Q: What does r2SCAN+rVV10, with faces that a learned potential relaxed and DFT didn't give for CsSnAsTe (space group Pmn21, No. 31)?
A: The formation energy of a 5 nm nanoparticle from MLIP-relaxed slabs (no DFT relaxation) is -0.442 eV atom⁻¹.

Q: What does r2SCAN+rVV10 give for CaBiO2Cl (space group Cmcm)?
A: The volumetric mass density is 5.78 g/cm³, the formation energy with respect to competing phases is 16 meV atom⁻¹ and the cohesive energy Ec is 4.63 eV atom⁻¹.

Q: What does HSE06 give for Na2SrV4O12 (space group P4/nbm, No. 125)?
A: The average volume per atom is 14.9 A^3/atom.
When it is measured, the volume is 14.77 Å³/atom (diffraction).

Task: estimate the r²SCAN result for NaCrTiO4 (space group Pmc21, No. 26).
Answer: volumetric mass density 4.37 g/cm³ and cohesive energy Ec 5.70 eV atom⁻¹

Task: estimate the r2SCAN+rVV10 result for Ba2SrGe2Si2Se (space group Ima2, No. 46).
Answer: average volume per atom 29.2 A^3/atom

Q: What does r²SCAN give for CsCo8Ni12N4 (space group P4/mmm, No. 123)?
A: The volumetric mass density is 6.63 g/cm³, the formation energy with respect to competing phases is 123 meV atom⁻¹, the cohesive energy Ec is 4.46 eV atom⁻¹ and the Fermi-level density of states is 0.75 per eV per atom.

Task: estimate the HSEsol result for Ca2MgSc2HfO8 (space group P21/c, No. 14).
Answer: average volume per atom 11.4 A^3/atom

Task: estimate the r2SCAN+rVV10 result for a Ba6AgS5(10-1) slab (space group C2/m, No. 12).
Answer: specific surface energy 0.46 J m⁻²

Q: What does r²SCAN give for the (110) surface of ZnGeN2 (space group P-4m2) (remark: may be polar)?
A: The specific surface energy is 2.26 J m⁻².

Q: What does r2SCAN+U give for Ni18Co5O24 (space group P-3m1, No. 164)?
A: The shear modulus is 99 GPa and the Young's modulus E is 256 GPa.

Task: estimate the r2SCAN+rVV10 result for a defect chalcopyrite HgGa2S4(103) slab.
Answer: specific surface energy 0.69 J m⁻²

Q: What does HSEsol give for NdZnSbO (space group P4/nmm, No. 129)?
A: The volumetric mass density is 7.14 g/cm³ and the formation energy with respect to competing phases is -58 meV atom⁻¹.

Q: What does r2SCAN+rVV10 give for KCa4Hg2TlC16 (space group P3m1, No. 156)?
A: The formation energy per atom is -0.13 eV atom⁻¹.

Q: What does HSE06 give for double perovskite LiLa2TaO6?
A: The calculated band gap is 5.63 eV.

Q: What does r2SCAN+U+rVV10 give for TlCu2VO5 (space group P4mm, No. 99)?
A: The formation energy per atom is -1.33 eV atom⁻¹.

Q: What does HSE06, as a correction to r2SCAN+rVV10 give for a TlHoSe2(0001) slab (space group R-3m, No. 166) (remark: 4f levels left out)?
A: The IP (HSE06) is 3.69 eV and the hybrid-functional (HSE06) electron affinity at the most stable facet is 2.14 eV.